We ran r2SCAN+rVV10 on monoclinic FeNbTe3 [P21/m] (spins alternating (010) planes) and found that its net magnetization is 0.00 μB/atom. We ran PBEsol+D3(BJ) on rhombohedral CdZnAsBr [R3m] (on the lattice of CdZnAsI) and found that its theoretical energy gap is 0.00 eV. When trigonal Ta5MoC3N3 [P3m1] is calculated with PET-OMat-S (machine-learned potential), the cell volume per atom is 10.8 Å^3/atom. We ran DFT-r2SCAN on rhombohedral NbRu [R-3m] and found that its cell volume per atom is 15.9 Å^3/atom. Experimentally, NbRu (P4/mmm) has a volume of 15.21 Å³/atom (diffraction). We ran DFT-r2SCAN on orthorhombic Na3LiZn2S4 [Imm2] (+2.4% uniaxial strain along [100], other dimensions held) and found that its theoretical Eg^dir is 2.131 eV. We ran DFT-PBEsol on cubic cesium hexafluorogermanate [Fm-3m] and found that its cell volume per atom is 19.9 Å^3/atom. As measured, Cs2GeF6 (Fm-3m) has a volume of 20.18 Å³/atom (diffraction). When orthorhombic AlIn3Sb2Bi2 [Fmm2] (-1% uniaxial strain along [010]) is calculated with DFT-PBE, the mean density of states in a window of roughly ±0.2 eV centred on EF is 0.293 states/eV per atom, the strain energy is 0.252 meV/atom and the tension-positive uniaxial stress is -0.268 GPa. We ran optB86b-vdW on tetragonal MgSnS2 [P4mm] and found that its electron band mass is 0.37 m_0.